Computed values

β-AuSe [No. 12], +1.5% axial strain in the [001] direction by r2SCAN+D3(BJ) -> calculated band gap 0.00 eV; vs experimental value: unstrained AuSe (α, C2/m): band gap = 0.6 eV (bulk)
tetragonal VNi6Bi [No. 123], (001) plane strained biaxially by -3%, remaining dimensions unchanged by WC -> calculated band gap 0.00 eV
hexagonal ZrTa2AlC2 [No. 194] by HSE06 -> calculated band gap 0.00 eV
TiIr2Au [P4/mmm] by HSE06 -> calculated band gap 0.00 eV
trigonal RbMgSbI6 [No. 149], P = 4 GPa by RS-DDH -> calculated band gap 3.24 eV
orthorhombic Ga3AlP3Sb [No. 38] by PBEsol -> calculated band gap 0.35 eV
rhombohedral Ag3AuSe2 [No. 155], +1% axial strain in the [11-20] direction by HSE06 -> calculated band gap 0.62 eV; vs experimental value: unstrained Ag3AuSe2 (I4132): band gap = 0.9 eV (powder, diffuse reflectance)
tetragonal SrMgGaGe2 [No. 119] by optB86b-vdW -> calculated band gap 0.00 eV
tetragonal Pt2AuMg3 [No. 123], P = 3 GPa by LDA -> calculated band gap 0.00 eV
LaNiO4 [P-1], +2% uniaxial strain along [001] by HSE06 (remark: doubtful) -> calculated band gap 2.22 eV
rhombohedral CaZnSe2 [No. 166] by HISS -> calculated band gap 2.94 eV
orthorhombic PdAl [No. 59] by PBEsol -> calculated band gap 0.00 eV
HgMoF6 [R-3m] by HISS -> calculated band gap 1.47 eV
monoclinic HfTiVSi6 [No. 8] by r2SCAN -> calculated band gap 0.00 eV
Co4HfV3 [Im-3m] by TPSS -> calculated band gap 0.00 eV
tetragonal Ca3Cd2Al [No. 123] by r2SCAN+SOC -> calculated band gap 0.00 eV
SrCaRhGa [R3m] by PBEsol+DMFT -> calculated band gap 0.00 eV
BeZnTe2 [P3m1] by Hartree-Fock -> calculated band gap 8.16 eV
Hf3MoN [Pm-3m] by WC -> calculated band gap 0.00 eV
tetragonal BeCd2Hg2Se5 [No. 119] by SCAN0 -> calculated band gap 1.61 eV
rhombohedral ordered GaP0.2Sb0.8 [No. 160], at the lattice parameters of In5PSb4 by rMS-RPBEl -> calculated band gap 0.00 eV
cubic HgAl2 [No. 225], at the lattice parameters of AuAl2 by PBEsol -> calculated band gap 0.00 eV
rhombohedral Mg4ZnS3Se2 [No. 160], biaxially strained by -1% in the (0001) plane by SCAN0 -> calculated band gap 4.29 eV
rhombohedral K4AgCl5 [No. 166] by r2SCAN -> calculated band gap 3.47 eV
hexagonal GeP [No. 187] by HSE06+D3(BJ) -> calculated band gap 0.00 eV; vs experimental value: GeP (C2/m): band gap = 0.9 eV
InGaAlAs3 [Cm] by B1WC -> calculated band gap 1.34 eV
monoclinic HfS3 [No. 11] by DD-RSH-CAM -> calculated band gap 2.20 eV; vs experimental value: optical gap = 2.8 eV (ZrSe3 type, optical absorption)
orthorhombic Hf6Sc2In [No. 71] by HSE06 -> calculated band gap 0.00 eV
triclinic ZnCrP2O7 [No. 1] by HISS -> calculated band gap 5.35 eV
tetragonal Ga2SiSe [No. 122] by HISS -> calculated band gap 2.07 eV
cubic Fr2CsAgF6 [No. 225] by WC -> calculated band gap 0.00 eV
monoclinic ScInY2N4 [No. 12] by r2SCAN -> calculated band gap 1.33 eV